Calculated properties

According to r²SCAN, AgCu6 (No. 12) has a ΔHf of 0.1 eV/atom.

At the r²SCAN level, the (101) surface of BaCr2As2 (I4/mmm) (7.6 Å film) (remark: not the ground state; doubtful: it includes the strain energy of another functional's geometry) shows a surface energy σ of 1.2 J/m^2.

According to LDA, a sheet of Al8Te4Se3S has an electron effective mass m* of 0.40 m₀.

According to r2SCAN+rVV10, the (110) facet of magnesia (MgO) (8.9 Å film) has a CBM depth below vacuum of 2.3 eV. As measured, MgO (Fm-3m) has an electron affinity of 0.85 eV.

According to MACE-MPA-0 (machine-learned potential), In2B2As3P (No. 42) (remark: doubtful: it relaxed to a cell whose proportions differ from the given one's by over 8%) has a vL (polycrystal) of 4.276 km/s, a shear sound speed (polycrystalline) of 2.016 km/s and a Debye temperature from elastic constants of 248.2 K.

According to r²SCAN, L10 NiPd (P4/mmm) has an electronic density of states near the Fermi level (within about 0.2 eV) of 1.260 states/eV per atom, a mean Fermi speed of 3.299 10⁵ m/s, a spin polarization near EF of -77.83 % and a maximum local spin moment of 0.944 Bohr magnetons.

At the r²SCAN level, cadmium(II) chloride (CdCl2) (No. 166) shows a computed smallest valence-to-conduction band gap at the same k-point of 4.263 eV. As measured, it has a band gap of 6.4 eV (single crystal, near-normal-incidence reflectance).

At the r²SCAN level, a neutral Al vacancy in zinc-blende AlAs (F-43m) (32-atom cell) (remark: doubtful: the moment doesn't fit the electron count, so bands are partly filled on this k-mesh) shows a M_tot per cell of 1.889 Bohr magnetons and a maximum local spin moment of 0.151 Bohr magnetons.

According to HSEsol, the (100) facet of hafnium silicon selenide (HfSiSe) (No. 129) (7.2 Å film) has a computed smallest valence-to-conduction band gap at the same k-point of 0.227 eV.

According to optB86b-vdW, the (110) facet of chalcopyrite zinc germanium arsenide (8.1 Å film) has a computed Eg of 0.4 eV. In experiments on bulk ZnGeAs2 (chalcopyrite, I-42d), the band gap is 1.15 eV (300 K).

According to r²SCAN, a neutral In vacancy (V_In) in ordered In0.5Ga0.5AlO3 (No. 146) (40-atom cell) has a M_tot per cell of 3 Bohr magnetons and a maximum local spin moment of 0.549 Bohr magnetons.

At the PBEsol level, ordered In0.2Ga0.4Al0.4P (No. 44) (remark: without LO-TO splitting) shows a maximum zone-center phonon frequency (no LO-TO splitting) of 446 cm-1.